{"compound": "C15H6CuN7S", "space_group": "Pmn21", "method": "r²SCAN+rVV10 shifted to the HSE06 gap", "refractive index extrapolated to infinite wavelength": 1.96, "electronic contribution to the dielectric constant": 3.84, "589 nm refractive index": 2.24, "birefringence Δn at long wavelengths": 0.041, "Δn at 589 nm": 0.366, "optical absorption edge at 1 μm⁻¹ (direct transitions only) [eV]": 2.01}
{"compound": "C12H20S6", "space_group": "I4_1/a, no. 88", "method": "r²SCAN+rVV10 shifted to the HSE06 gap", "refractive index extrapolated to infinite wavelength": 1.82, "electronic contribution to the dielectric constant": 3.31, "589 nm refractive index": 1.85, "birefringence Δn at long wavelengths": 0.005, "Δn at 589 nm": 0.003, "Abbe no.": 35}
{"compound": "RaNaH3", "space_group": "Pm-3m, no. 221", "method": "r²SCAN shifted to the HSE06 gap", "refractive index extrapolated to infinite wavelength": 1.96, "electronic contribution to the dielectric constant": 3.82, "589 nm refractive index": 2.03, "Abbe no.": 16, "optical absorption edge at 1 μm⁻¹ (direct transitions only) [eV]": 3.95, "computed energy difference ΔE (absorption onset minus band gap) [eV]": 0.76}
{"compound": "C9H10N2O5", "space_group": "P-1", "method": "r²SCAN+rVV10 shifted to the HSE06 gap", "refractive index extrapolated to infinite wavelength": 1.70, "electronic contribution to the dielectric constant": 2.90, "589 nm refractive index": 1.74, "birefringence Δn at long wavelengths": 0.291, "Δn at 589 nm": 0.320, "Abbe no.": 30}
{"compound": "BiTeI (bismuth tellurium iodide)", "space_group": "P3m1, no. 156", "method": "r²SCAN shifted to the HSE06 gap+SOC", "refractive index extrapolated to infinite wavelength": 3.84, "electronic contribution to the dielectric constant": 14.8, "589 nm refractive index": 4.18, "birefringence Δn at long wavelengths": 0.673, "Δn at 589 nm": 0.050, "optical absorption edge at 1 μm⁻¹ (direct transitions only) [eV]": 0.58, "expt.": "electronic permittivity 19 (in the basal plane)"}
{"compound": "PbAgTlF6", "space_group": "P4_2nm, no. 102", "method": "r²SCAN shifted to the HSE06 gap", "refractive index extrapolated to infinite wavelength": 1.73, "electronic contribution to the dielectric constant": 2.98, "589 nm refractive index": 1.79, "birefringence Δn at long wavelengths": 0.024, "Δn at 589 nm": 0.016, "Abbe no.": 14}
{"compound": "BaBON", "space_group": "P2_1/c, no. 14", "method": "r²SCAN shifted to the HSE06 gap", "refractive index extrapolated to infinite wavelength": 1.92, "electronic contribution to the dielectric constant": 3.68, "589 nm refractive index": 1.96, "birefringence Δn at long wavelengths": 0.066, "Δn at 589 nm": 0.074, "Abbe no.": 34}
{"compound": "Zr3BiF15", "space_group": "P-1, no. 2", "method": "r²SCAN shifted to the HSE06 gap", "refractive index extrapolated to infinite wavelength": 1.61, "electronic contribution to the dielectric constant": 2.61, "589 nm refractive index": 1.63, "birefringence Δn at long wavelengths": 0.021, "Δn at 589 nm": 0.022, "Abbe no.": 58}
{"compound": "Ca2VO4Cl", "space_group": "Pbcm", "method": "r²SCAN shifted to the HSE06 gap", "refractive index extrapolated to infinite wavelength": 1.88, "electronic contribution to the dielectric constant": 3.55, "589 nm refractive index": 1.92, "birefringence Δn at long wavelengths": 0.043, "Δn at 589 nm": 0.046, "Abbe no.": 32}
{"compound": "C3Se2Cl4", "space_group": "P21/m", "method": "r²SCAN+rVV10 shifted to the HSE06 gap", "refractive index extrapolated to infinite wavelength": 2.23, "electronic contribution to the dielectric constant": 4.99, "589 nm refractive index": 2.45, "birefringence Δn at long wavelengths": 0.903, "Δn at 589 nm": 1.211, "optical absorption edge at 1 μm⁻¹ (direct transitions only) [eV]": 2.65}
{"compound": "MoBi2O6", "space_group": "I-42m, no. 121", "method": "r²SCAN shifted to the HSE06 gap", "refractive index extrapolated to infinite wavelength": 2.32, "electronic contribution to the dielectric constant": 5.39, "589 nm refractive index": 2.42, "birefringence Δn at long wavelengths": 0.024, "Δn at 589 nm": 0.033, "Abbe no.": 18}
{"compound": "TlLiFr2F6", "space_group": "Fm-3m, no. 225", "method": "r²SCAN shifted to the HSE06 gap+SOC", "refractive index extrapolated to infinite wavelength": 1.63, "electronic contribution to the dielectric constant": 2.67, "589 nm refractive index": 1.65, "Abbe no.": 49, "optical absorption edge at 1 μm⁻¹ (direct transitions only) [eV]": 4.80, "computed energy difference ΔE (absorption onset minus band gap) [eV]": 0.16}
{"compound": "NpAc3K4S8", "space_group": "R-3m, no. 166", "method": "r²SCAN+rVV10 shifted to the HSE06 gap", "refractive index extrapolated to infinite wavelength": 2.10, "electronic contribution to the dielectric constant": 4.41, "589 nm refractive index": 2.23, "birefringence Δn at long wavelengths": 0.144, "Δn at 589 nm": 0.230, "optical absorption edge at 1 μm⁻¹ (direct transitions only) [eV]": 2.38}
{"compound": "C2H3ClCu2N4S", "space_group": "C2/c", "method": "r²SCAN+rVV10 shifted to the HSE06 gap", "refractive index extrapolated to infinite wavelength": 1.92, "electronic contribution to the dielectric constant": 3.68, "589 nm refractive index": 1.98, "birefringence Δn at long wavelengths": 0.200, "Δn at 589 nm": 0.225, "Abbe no.": 19}
{"compound": "NbBa3NaO6", "space_group": "R-3c, no. 167", "method": "r²SCAN shifted to the HSE06 gap", "refractive index extrapolated to infinite wavelength": 1.98, "electronic contribution to the dielectric constant": 3.91, "589 nm refractive index": 2.02, "birefringence Δn at long wavelengths": 0.011, "Δn at 589 nm": 0.011, "Abbe no.": 30}
{"compound": "C8H8AgN3O3", "space_group": "P-1, no. 2", "method": "r²SCAN+rVV10 shifted to the HSE06 gap", "refractive index extrapolated to infinite wavelength": 1.81, "electronic contribution to the dielectric constant": 3.29, "589 nm refractive index": 1.87, "birefringence Δn at long wavelengths": 0.378, "Δn at 589 nm": 0.432, "Abbe no.": 20}
{"compound": "BaBi6O4(PO4)4", "space_group": "P-1", "method": "r²SCAN shifted to the HSE06 gap", "refractive index extrapolated to infinite wavelength": 2.01, "electronic contribution to the dielectric constant": 4.04, "589 nm refractive index": 2.05, "birefringence Δn at long wavelengths": 0.049, "Δn at 589 nm": 0.054, "Abbe no.": 32}
{"compound": "SrPdP2O7", "space_group": "Imma", "method": "r²SCAN shifted to the HSE06 gap", "refractive index extrapolated to infinite wavelength": 1.76, "electronic contribution to the dielectric constant": 3.11, "589 nm refractive index": 1.80, "birefringence Δn at long wavelengths": 0.084, "Δn at 589 nm": 0.096, "optical absorption edge at 1 μm⁻¹ (direct transitions only) [eV]": 4.71}
{"compound": "Li3Fe2(PO4)3 (lithium iron(III) phosphate)", "space_group": "R-3, no. 148", "method": "r²SCAN+U shifted to the HSE06 gap", "refractive index extrapolated to infinite wavelength": 1.72, "electronic contribution to the dielectric constant": 2.97, "589 nm refractive index": 1.76, "birefringence Δn at long wavelengths": 0.003, "Δn at 589 nm": 0.003, "Abbe no.": 22}
{"compound": "C7H11N3O2S", "space_group": "P-1, no. 2", "method": "r²SCAN+rVV10 shifted to the HSE06 gap", "refractive index extrapolated to infinite wavelength": 1.77, "electronic contribution to the dielectric constant": 3.14, "589 nm refractive index": 1.84, "birefringence Δn at long wavelengths": 0.359, "Δn at 589 nm": 0.465, "Abbe no.": 14}
{"compound": "Np2PbO8", "space_group": "C2/m, no. 12", "method": "r²SCAN shifted to the HSE06 gap+SOC", "refractive index extrapolated to infinite wavelength": 2.47, "electronic contribution to the dielectric constant": 6.10, "589 nm refractive index": 3.01, "birefringence Δn at long wavelengths": 0.488, "Δn at 589 nm": 1.198, "optical absorption edge at 1 μm⁻¹ (direct transitions only) [eV]": 2.00}
{"compound": "C32H28Co3N6O10", "space_group": "P-1", "method": "r²SCAN+rVV10 shifted to the HSE06 gap", "refractive index extrapolated to infinite wavelength": 1.73, "electronic contribution to the dielectric constant": 3.00, "589 nm refractive index": 1.77, "birefringence Δn at long wavelengths": 0.212, "Δn at 589 nm": 0.251, "Abbe no.": 22}
{"compound": "monoclinic BaBiO3", "space_group": "C2/m", "method": "r²SCAN shifted to the HSE06 gap", "refractive index extrapolated to infinite wavelength": 2.72, "electronic contribution to the dielectric constant": 7.37, "589 nm refractive index": 1.88, "birefringence Δn at long wavelengths": 0.096, "Δn at 589 nm": 0.184, "optical absorption edge at 1 μm⁻¹ (direct transitions only) [eV]": 1.77, "expt.": "electronic permittivity 5.7"}
{"compound": "NbOIBr2", "space_group": "C2, no. 5", "method": "r²SCAN+rVV10 shifted to the HSE06 gap", "refractive index extrapolated to infinite wavelength": 2.47, "electronic contribution to the dielectric constant": 6.10, "589 nm refractive index": 2.95, "birefringence Δn at long wavelengths": 0.330, "Δn at 589 nm": 0.645, "optical absorption edge at 1 μm⁻¹ (direct transitions only) [eV]": 2.07}
{"compound": "RbGdSe2", "space_group": "R-3m", "method": "r²SCAN+rVV10 shifted to the HSE06 gap", "refractive index extrapolated to infinite wavelength": 2.28, "electronic contribution to the dielectric constant": 5.21, "589 nm refractive index": 2.44, "birefringence Δn at long wavelengths": 0.118, "Δn at 589 nm": 0.171, "Abbe no.": 9.9}
{"compound": "RbAs2Se4", "space_group": "P-1, no. 2", "method": "r²SCAN+rVV10 shifted to the HSE06 gap", "refractive index extrapolated to infinite wavelength": 3.07, "electronic contribution to the dielectric constant": 9.44, "589 nm refractive index": 3.86, "birefringence Δn at long wavelengths": 0.708, "Δn at 589 nm": 1.475, "optical absorption edge at 1 μm⁻¹ (direct transitions only) [eV]": 2.18}
{"compound": "CrSc3Na4O8", "space_group": "R-3m, no. 166", "method": "r²SCAN+U shifted to the HSE06 gap", "refractive index extrapolated to infinite wavelength": 1.85, "electronic contribution to the dielectric constant": 3.44, "589 nm refractive index": 1.88, "birefringence Δn at long wavelengths": 0.112, "Δn at 589 nm": 0.121, "Abbe no.": 40}
{"compound": "BaOCNI", "space_group": "Pnma, no. 62", "method": "r²SCAN shifted to the HSE06 gap+SOC", "refractive index extrapolated to infinite wavelength": 1.86, "electronic contribution to the dielectric constant": 3.45, "589 nm refractive index": 1.90, "birefringence Δn at long wavelengths": 0.161, "Δn at 589 nm": 0.170, "Abbe no.": 30}
{"compound": "Ag2H3F6", "space_group": "C2/c, no. 15", "method": "r²SCAN shifted to the HSE06 gap", "refractive index extrapolated to infinite wavelength": 2.20, "electronic contribution to the dielectric constant": 4.86, "589 nm refractive index": 1.25, "birefringence Δn at long wavelengths": 1.367, "Δn at 589 nm": 0.905, "optical absorption edge at 1 μm⁻¹ (direct transitions only) [eV]": 0.79}
{"compound": "V2PaRbO7", "space_group": "P4/mmm, no. 123", "method": "r²SCAN shifted to the HSE06 gap", "refractive index extrapolated to infinite wavelength": 2.24, "electronic contribution to the dielectric constant": 5.02, "589 nm refractive index": 2.45, "birefringence Δn at long wavelengths": 0.078, "Δn at 589 nm": 0.028, "optical absorption edge at 1 μm⁻¹ (direct transitions only) [eV]": 2.45}
{"compound": "BiMgRaH", "space_group": "P3m1, no. 156", "method": "r²SCAN shifted to the HSE06 gap+SOC", "refractive index extrapolated to infinite wavelength": 2.99, "electronic contribution to the dielectric constant": 8.95, "589 nm refractive index": 3.86, "birefringence Δn at long wavelengths": 0.292, "Δn at 589 nm": 0.557, "optical absorption edge at 1 μm⁻¹ (direct transitions only) [eV]": 1.73}
{"compound": "Cs2SiTe2Se", "space_group": "C2/m, no. 12", "method": "r²SCAN+rVV10 shifted to the HSE06 gap", "refractive index extrapolated to infinite wavelength": 2.13, "electronic contribution to the dielectric constant": 4.53, "589 nm refractive index": 2.26, "birefringence Δn at long wavelengths": 0.206, "Δn at 589 nm": 0.294, "optical absorption edge at 1 μm⁻¹ (direct transitions only) [eV]": 2.86}